Crystal & Space group & Case & Theory & Result & observed \\
\hline
W3Ge2Si4 & Cm & - & PET-OMat-S (machine-learned potential) & formation energy -0.17 eV atom⁻¹ & - \\
tetragonal HgInGaTe₄ & I4̄, tetragonal & +0.75% biaxial strain in the (001) plane & HSE06@PBE & calculated minimum vertical band gap 1.170 eV & - \\
HfTiS₂Se₂ & - & two-dimensional crystal, +1.6% biaxial strain in its plane & optB86b-vdW & ionization potential 5.88 eV & - \\
orthorhombic Hf₃N₂O₃ & Cmcm, orthorhombic & -0.75% uniaxial strain along [100] & PET-MAD-S 1.6 (machine-learned potential) & energy difference ΔE with respect to the unstrained lattice 0.596 meV atom⁻¹; uniaxial tensile stress (negative in compression) -1.741 GPa & - \\
tetragonal GeSb₂S₄ & I4̄m2, tetragonal & - & DFT-LDA & volume per atom 21.8 Å³ per atom & - \\
orthorhombic Sr₂HfPbO₆ & Amm2, orthorhombic & - & HSE06@PBE & calculated band gap 2.46 eV & - \\
tetragonal In₅AlP₆ & P4̄m2, tetragonal & +2.4% uniaxial strain along [001] & DFT (PBE) & unit-cell parameter a 4.123 Å; c-axis lattice parameter 18.07 Å; crystal density 4.253 g/cm^3; mean distance to the closest neighbouring atom 2.541 Å; distance from indium to the closest atom in its first coordination shell 2.576 Å; longest In–X distance (X = first-shell neighbor) 2.586 Å & - \\
rhombohedral BiAlO₃ & R32, rhombohedral & - & DFT (r2SCAN) & formation energy -2.01 eV atom⁻¹ & - \\
anatase hafnium oxide & - & - & PET-OMat-S+D3(BJ) (machine-learned potential) & energy difference ΔE with respect to the fluorite structure -38.48 meV atom⁻¹ & - \\
orthorhombic ZrWSi₄ & F222, orthorhombic & - & DFT (PBEsol) & formation energy -0.48 eV atom⁻¹ & - \\
monoclinic SnGe₆Si & Cm, monoclinic & - & GFN1-xTB (tight binding) & electronic density of states near the Fermi level (within about 0.2 eV) 0.060 states/eV per atom & - \\
trigonal HfZrSnS₆ & P3m1, trigonal & -1% biaxial strain in the (0001) plane & HSE06@PBE & calculated band gap 1.72 eV & - \\
trigonal InGa₃P₄ & P3m1, trigonal & - & MACE-MPA-0 (machine-learned potential) & formation energy -0.35 eV atom⁻¹ & - \\
rhombohedral LiTiO₂ & R3̄m, rhombohedral & on the lattice of LiAlO2 & rev-vdW-DF2 & electronic density of states near the Fermi level (within about 0.2 eV) 0.355 states/eV per atom; mean magnitude of the group velocity on the Fermi surface 4.255 10⁵ m/s & - \\
ScPb2BiO6 & Imm2 & - & optB86b-vdW & conduction-band effective mass 0.65 mₑ & - \\
tetragonal ErNi₄B₄ & P4₂/n, tetragonal & - & DFT (PBE) & volume per atom 10.4 Å³ per atom & - \\
tetragonal Ba₃ZrSn₂O₉ & P4/mmm, tetragonal & - & SevenNet-0 (machine-learned potential) & arithmetic mean of the Voigt and Reuss shear moduli 83.82 GPa; Hill-averaged Young's modulus 210.2 GPa; Hill-averaged Poisson ratio 0.254; polycrystalline P-wave velocity 6.225 km s⁻¹; polycrystalline transverse sound velocity 3.576 km s⁻¹; Debye temperature derived from elastic moduli 480.1 K & - \\
trigonal Ga₂AlP₂As & P3m1, trigonal & - & HSE06@PBE & calculated minimum vertical band gap 2.340 eV & - \\
zinc blende gallium phosphide & - & - & DFT (PBE) & volume per atom 20.9 Å³ per atom & volume 20.24 Å³/atom (diffraction) \\
tetragonal Fe₂Pt₃Ni₃ & P4mm, tetragonal & +1% uniaxial strain along [001] & AM05 & electronic density of states near the Fermi level (within about 0.2 eV) 0.875 states/eV per atom; electron spin polarization in an energy window around EF -56.42 %; highest spin magnetic moment among all atomic sites 2.999 Bohr magnetons & - \\
tetragonal Hf₄Mo₃C₃N₄ & I4mm, tetragonal & - & DFT (PBEsol) & electronic density of states near the Fermi level (within about 0.4 eV) 0.528 states/eV per atom & - \\
Sb2SSeI2 & - & sheet & HSE06@PBE & calculated minimum vertical band gap 2.411 eV & - \\
trigonal Ga₂NAs & P3m1, trigonal & - & DFT (r2SCAN) & electronic density of states near the Fermi level (within about 0.4 eV) 0.072 states/eV per atom & - \\
rhombohedral ZrHfS₄ & R3̄m, rhombohedral & - & DFT (r2SCAN) & volume per atom 19.4 Å³ per atom & - \\